Within hybrid DFT (HSE06), Cd3Ga3Sb3SeS2 in Cm is found to have a volume of 27.8 Å³/atom.

WNi2 in P6/mmm was studied in hybrid DFT (HSE06), where its elastic constant C13 equals 139.5 GPa, its elastic constant C33 equals 601.9 GPa, its elastic constant C44 equals 62.98 GPa, its Poisson's ratio (Hill average) equals 0.337, its longitudinal speed of sound in a polycrystal equals 5.468 km/s and its transverse speed of sound in a polycrystal equals 2.710 km/s.

Within rev-vdW-DF2, 2H-stannic sulfide in P-3m1 (uniaxial [1-100] strain of -2%) (remark: without LO-TO splitting) is found to have a top optical phonon of 333 cm-1. Experimentally, unstrained SnS2 (P-3m1) has a highest zone-centre phonon of 339 cm⁻¹ (single crystal, room-temperature far-infrared reflectivity).

ordered Cs0.5Rb0.5SbS0.5Te1.5 in P1 was studied in PET-MAD-S 1.6 (machine-learned potential), where its volume equals 42.7 Å³/atom.

HfPt5Al4 in P4/mmm was studied in LDA (VWN), where its density of states within about 0.2 eV of the Fermi level equals 0.427 states/eV per atom.

ordered SrAuAs0.75P0.25 in Imm2 (ε_biax = -1% in the (001) plane) was studied in DFT (PBEsol), where its lowest optical phonon at the zone centre (negative if imaginary) equals 19.85 cm⁻¹.

SrMgPtGe2 in I-4m2 was studied in DFT (r2SCAN), where its volume equals 20.5 Å³/atom.

half-Heusler TiCoAs in F-43m was studied in MS2, where its volume equals 14.3 Å³/atom.

Cs4TlI4Cl in I4 (+0.8% uniaxial strain along [100]) was studied in hybrid DFT (HSE06), where its volume equals 54.7 Å³/atom.

zinc zirconate in Pnma was studied in SevenNet-0 (machine-learned potential), where its lowest optical phonon at the zone centre (negative if imaginary) equals -53.83 cm⁻¹.

Within PET-OMat-S (machine-learned potential), Fe2Co2NiPt3 in Fmmm is found to have an energy of formation of -0.16 eV/atom.

In7NAs6 in R3 was studied in PET-OMat-S (machine-learned potential), where its energy of formation equals -0.15 eV/atom.

W2Ge in P-3m1 was studied in BEEF-vdW, where its resistivity times mean free path, ρλ (in the basal plane) equals 13.38 10⁻¹⁶ Ω m² and its resistivity times mean free path, ρλ (along c) equals 6.101 10⁻¹⁶ Ω m².

pyrochlore Lu2V2O7 in Fd-3m (at p = 12 GPa) was studied in r2SCAN-L, where its density of states within about 0.4 eV of the Fermi level equals 0.286 states/eV per atom, its spin polarisation near the Fermi level equals 99.00 % and its largest spin moment on one atom equals 0.975 μB. In the lab, Lu2V2O7 (Fd-3m) at ambient pressure shows an ordered moment of 0.95 μB (powder, for V, 5 K, SQUID saturation moment per V).

Within hybrid DFT (HSE06), Cd3SnSe2Te2 in Fmm2 is found to have a theoretical band gap of 0.00 eV.

Within DFT (r2SCAN), CoIn in Pm-3m (fixed RhIn cell) is found to have a net moment of 0.55 μB/atom.